1. NiGd4Ce2O12 (space group P-1): DFT-r2SCAN site magnetic moment (max.) 6.83 μB, net magnetization 0.00 T, ferromagnetic stabilization energy relative to the lowest competing magnetic order -2 meV per magnetic atom
2. MgGd2La2CaSi2O12 (space group I4_1/acd): DFT-r2SCAN (remark: the magnetic order is undecided) site magnetic moment (max.) 6.83 μB, net magnetization 0.59 T, ferromagnetic stabilization energy relative to the lowest competing magnetic order 0.0 meV per magnetic atom
3. Mn2O3 (space group C2/c): DFT-HSE06 site magnetic moment (max.) 3.24 μB, net magnetization 0.00 T, ferromagnetic stabilization energy relative to the lowest competing magnetic order -49 meV per magnetic atom [expt.: Mn2O3 (Pbca): ordered moment 3.3 μB (for Mn, 2 K, neutron powder diffraction)]
4. Co2YP2 (space group I4/mmm): DFT-r2SCAN (remark: the magnetic order is undecided) site magnetic moment (max.) 0.86 μB, net magnetization 0.00 T, magnitude of the spin polarisation of the Fermi-level density of states 0.00 %, ferromagnetic stabilization energy relative to the lowest competing magnetic order -5 meV per magnetic atom
5. Al3CuLa4O12 (space group P2_1/c): DFT-r2SCAN site magnetic moment (max.) 0.82 μB, net magnetization 0.00 T, ferromagnetic stabilization energy relative to the lowest competing magnetic order -167 meV per magnetic atom
6. Ti2Sc3Ge3 (space group Cmcm): DFT-r2SCAN (remark: the magnetic order is undecided) site magnetic moment (max.) 0.63 μB, net magnetization 0.15 T, magnitude of the spin polarisation of the Fermi-level density of states 29 %, ferromagnetic stabilization energy relative to the lowest competing magnetic order 1 meV per magnetic atom
7. KGd2H2S2 (space group R-3m): DFT-r2SCAN site magnetic moment (max.) 6.96 μB, net magnetization 0.00 T, magnitude of the spin polarisation of the Fermi-level density of states 0.00 %, ferromagnetic stabilization energy relative to the lowest competing magnetic order -7 meV per magnetic atom
8. orthorhombic yttrium nickelate perovskite: DFT-r2SCAN site magnetic moment (max.) 0.94 μB, net magnetization 0.22 T, magnitude of the spin polarisation of the Fermi-level density of states 100 %, ferromagnetic stabilization energy relative to the lowest competing magnetic order 43 meV per magnetic atom [expt.: YNiO3 (monoclinic perovskite, P21/c): ordered moment 0.7 μB (for Ni, Ni4+ site of charge-disproportionated structure)]
9. Ra5PS3 (space group Cm): r2SCAN+rVV10 site magnetic moment (max.) 0.04 μB, net magnetization 0.00 T, magnitude of the spin polarisation of the Fermi-level density of states 0.00 %
10. PbCoHf2 (space group P4/nmm): DFT-r2SCAN (remark: the magnetic order is undecided) site magnetic moment (max.) 1.52 μB, net magnetization 0.00 T, magnitude of the spin polarisation of the Fermi-level density of states 0.00 %, ferromagnetic stabilization energy relative to the lowest competing magnetic order -2.2 meV per magnetic atom
11. VTaTiO6 (space group P4_2nm): r2SCAN+U site magnetic moment (max.) 1.52 μB, net magnetization 0.00 T, ferromagnetic stabilization energy relative to the lowest competing magnetic order -2 meV per magnetic atom
12. Sr3Rh8O16 (space group Pmm2): DFT-r2SCAN (remark: the magnetic order is undecided) site magnetic moment (max.) 0.18 μB, net magnetization 0.00 T, ferromagnetic stabilization energy relative to the lowest competing magnetic order -1 meV per magnetic atom